Calculated properties

GGA-PBE gives Li3Cu (space group Pm-3m) a density of states within about 0.4 eV of the Fermi energy of 0.348 states/eV per atom.
PET-OMat-S (machine-learned potential) predicts that ZrSi2N3 (space group P-3m1) (remark: without LO-TO splitting) has a top zone-centre optical mode of 659 cm-1.
r²SCAN gives AlB2-type ScB₂ a density of states within about 0.4 eV of the Fermi energy of 0.267 states/eV per atom.
When RuO2 (P42/mnm) is measured, the volume is 10.46 Å³/atom (diffraction). r²SCAN predicts that rutile RuO₂ has a volume per atom of 10 Å^3/atom.
GGA-PBEsol predicts that Na3As-type Na₃Sb has a hole eff. mass (directional harmonic avg.) of 0.180 m₀, a modulus of rigidity (Hill average) of 12.72 GPa, an E_Hill of 31.61 GPa, an elastic constant C11 of 43.29 GPa and an elastic constant C12 of 15.55 GPa.
r²SCAN predicts that fcc VH₂ (-1.5% biaxial strain in the (001) plane, other dimensions held) has a density of states within about 0.2 eV of the Fermi energy of 0.440 states/eV per atom, a Fermi-surface average of v_F of 3.654 10⁵ m/s, an intraband plasma frequency ω_p (isotropic average) of 5.275 eV, an in-plane Drude plasma frequency of 5.210 eV, an intraband plasma frequency ω_p (E ∥ c) of 5.401 eV and a directionally averaged resistivity–mean free path product of 6.966 10⁻¹⁶ Ω m².
As measured, ZnTe (F-43m) has a highest zone-centre phonon of 176.8 cm⁻¹ (inelastic neutron scattering at room temperature). GGA-PBEsol gives ZnTe (space group F-43m) (remark: without LO-TO splitting) a top zone-centre optical mode of 182 cm-1.
When unstrained BeS (F-43m) is measured, the band gap is 5.5 eV. GGA-PBEsol gives B3 BeS (-0.5% uniaxial strain along [110]) a theoretical E_g of 2.9 eV.
optB88-vdW predicts that B1 In1 P1 Sb1 (space group R3m, No. 160) (+1.5% biaxial strain in the (0001) plane) has an E_strained − E_unstrained of 4.679 meV atom⁻¹ and an average in-plane stress (tensile positive) of 2.132 GPa.
r²SCAN gives Nb2Hf2C3 (space group I4/mmm) an elastic constant C33 of 458.1 GPa, an elastic constant C44 of 134.1 GPa, a ν_H of 0.267, a longitudinal acoustic velocity (polycrystalline average) of 6.280 km s⁻¹, a polycrystalline shear wave velocity of 3.539 km s⁻¹ and a Debye temperature Θ_D from the average sound velocity of 493.9 K.
DFT-LDA predicts that L12 TaIr₃ has a formation energy from the elements of -0.7 eV atom⁻¹.
In experiments on Y (P63/mmc) at ambient pressure, the volume is 33.79 Å³/atom (diffraction). DFT-LDA gives hexagonal close-packed Y (at 2 GPa) a volume per atom of 29 Å^3/atom.